| Formula | Symmetry | System | Method | Remark | Result | experiment |
|---|---|---|---|---|---|---|
| InAl4P5 | R3m | - | r2SCAN | - | lowest q = 0 optical phonon frequency ν_opt (minus sign if imaginary) 55.08 cm⁻¹ | - |
| ZrTi2Si2 | P4/mbm | - | PBEsol | - | ΔHf -0.8 eV/atom | - |
| Co3Ni | Pm-3m | at 6 GPa | revTPSS | doubtful | average vF 3.140 10⁵ m/s | - |
| L10 NiPt | P4/mmm | - | optB86b-vdW | - | magnetization M 0.5 μB/atom | Ni0.5Pt0.5 (alloy, Fm-3m): saturation moment per atom = 0.22 μB (average moment per atom) |
| Sr3S2Se | P-3m1 | - | AM05 | - | hole conductivity effective mass (directional harmonic mean) 0.516 m_e | - |
| Hf3TiIr4 | Imm2 | -1.5% biaxial strain in the (100) plane, other dimensions held | PBEsol | - | density of states N(E) averaged over approximately EF ± 0.2 eV 0.695 states/eV per atom; strain energy 12.60 meV/atom; half-trace of the in-plane stress tensor (compression negative) -8.352 GPa | - |
| zincblende beryllium selenide | F-43m | +2.4% biaxial strain in the (111) plane, other dimensions held | GFN1-xTB (tight binding) | - | lowest q = 0 optical phonon frequency ν_opt (minus sign if imaginary) 513.3 cm⁻¹ | - |
| K4Na3LiS2Se2 | Fmm2 | - | PET-OMAD-S (machine-learned potential) | - | compression modulus 23 GPa | - |